KLiNb2O6 (space group R3, rhombohedral) | DFT (PBEsol) | theoretical min. direct gap: 3.986 eV
ScNbS4 (space group I-4, tetragonal) | DFT (PBEsol) | D_calc: 2.764 g/cm^3 | mean NN distance: 2.300 angstrom | cell length a: 5.558 angstrom | unit-cell edge length c: 10.35 angstrom | average distance from the Sc site to its 4 nearest neighbors: 2.440 angstrom
Fe3Co3S8 (space group R-3m, rhombohedral) | SevenNet-0 (machine-learned potential) | average volume per atom: 14.8 A^3/atom
RuB2 (space group Pmmn) | optB88-vdW | lowest optical phonon frequency at Γ (imaginary shown as negative): 124.8 cm-1
CoPd2Ni (space group P4/mmm), +3% biaxial strain in the (110) plane | DFT (PBE) | theoretical band gap: 0.00 eV
YScIn2N4 (space group Fmmm, orthorhombic), +3% axial strain in the [010] direction | vdW-DF | average volume per atom: 13.9 A^3/atom
GaAl3P4 (space group Pmm2, orthorhombic) | DFT (PBEsol) | enthalpy of formation: -0.24 eV per atom
HfTe2 (space group P-3m1, trigonal), -1% (0001) biaxial strain | PBE+D3(BJ) | perpendicular strain ε⊥ along the (0001) normal: 0.488 %
Co3NiSi8 (space group C2/m), +3% biaxial strain in the (100) plane, other dimensions held | DFT (PBEsol) | density of electronic states g(E) within roughly 0.4 eV on either side of the Fermi level: 0.300 states/eV per atom | strain energy per atom: 29.64 meV atom⁻¹ | direction-averaged in-plane stress σip (positive for tension): 11.68 GPa
LaBiAl2O6 (space group P4/nbm) | mBJ (remark: doubtful) | effective mass of electrons: 0.53 mₑ
SnMoS4 (space group Imma), at 1 GPa | SevenNet-0 (machine-learned potential) | average volume per atom: 21.9 A^3/atom
MgZnO2 (space group P-4m2, tetragonal), -1.5% (001) biaxial strain | rigid-ion Morse (force field) | average volume per atom: 11.8 A^3/atom
Ru7Rh2Pt5 (space group P3m1) | MACE-MPA-0 (machine-learned potential) (remark: without LO-TO splitting) | top zone-centre optical mode: 254 cm-1
wurtzstannite Cu2MnGeS4 | DFT (PBE) | magnetic moment per atom: 0.62 μ_B/atom
CrVO3 (space group R32, rhombohedral), -1% (0001) biaxial strain | PBE+U | magnetic moment per atom: 0.00 μ_B/atom
CaZn2NSb (space group Pmmm), at 3 GPa | revTPSS | density of electronic states g(E) within roughly 0.2 eV on either side of the Fermi level: 0.276 states/eV per atom
In3Al2As4P (space group R3m, rhombohedral) | PBE+D3 | effective mass of electrons: 0.04 mₑ
collapsed tetragonal CaFe2As2 | AM05 | enthalpy of formation: -0.53 eV per atom
CsO3Cl (space group Pmn2_1, orthorhombic), +3% (100) biaxial strain | HSE06@PBE | theoretical band gap: 7.05 eV
InGaTeSe (space group P2/m, monoclinic), +0.8% axial strain in the [001] direction | DFT (r2SCAN) | maximum distance from Se to its first-shell neighbors: 3.202 angstrom | average transverse strain: -0.226 %
NaOH (space group P4/nmm, tetragonal) | MACE-MPA-0 (machine-learned potential) | average volume per atom: 16.0 A^3/atom; vs experiment: NaOH (P21/m): volume = 10.98 Å³/atom (diffraction)
ScInN2 (space group P3m1, trigonal), +1.2% (0001) biaxial strain | DFT (PBE) | lowest optical phonon frequency at Γ (imaginary shown as negative): 124.0 cm-1 | average high-frequency dielectric constant: 7.069 | directionally averaged long-wavelength refractive index: 2.659
CoPdAgIn (space group F-43m, cubic), at 4 GPa | DFT (PBE) | magnetic moment per atom: 0.41 μ_B/atom
NbSe2, two-dimensional structure, both in-plane lattice constants changed by +1.2% | GFN1-xTB (tight binding) | theoretical band gap: 0.00 eV